r2SCAN meta-GGA predicts that NaIrSe2 in #166 has a net spin moment of 0.0 μB per atom. r2SCAN meta-GGA gives Ca3NdNi4 in P-6m2 (remark: 4f moments left out; the magnetic order is undecided) a largest site-resolved magnetic moment of 0.33 Bohr magnetons, a μ0M of 0.00 T, an abs((N_↑ − N_↓)/(N_↑ + N_↓)) at EF of 0.0 % and a magnetic energy difference ΔE = E_other − EFM (lowest-energy other order) of -4 meV per magnetic atom. In the lab, ZrNCl (R-3m) shows a volume of 17.29 Å³/atom (diffraction). r2SCAN+D4 predicts that ZrNCl in P4/nmm has an average volume per atom of 23 A^3/atom. r2SCAN+rVV10 gives BeB2C2 in #59 a ρ of 2.34 g cm⁻³, an energy above the convex hull of competing phases of 4 meV per atom and an E_coh per atom of 6.53 eV atom⁻¹.